* rock-salt EuSe [Fm-3m]: r2SCAN+rVV10, Reuss's bound at 300 K bulk modulus K 47 GPa [experiment: bulk modulus 53 GPa (cubic)]
* Na2Ta4O11 [R-3c]: r2SCAN+D4 theoretical band-gap energy 4.02 eV [experiment: band gap 4.1 eV (powder, UV-vis diffuse reflectance)]